DFT results

TM predicts that 8H-SZn (P63mc) (started as P63mc) has a volume of 19.3 Å3/atom. In experiments on it, the volume is 19.71 Å³/atom (8-layer polytype, diffraction).

DFT (LDA) gives GePt2SnSr (P4/nmm) an average DOS within approximately ±0.2 eV of the Fermi level of 0.466 states/eV per atom.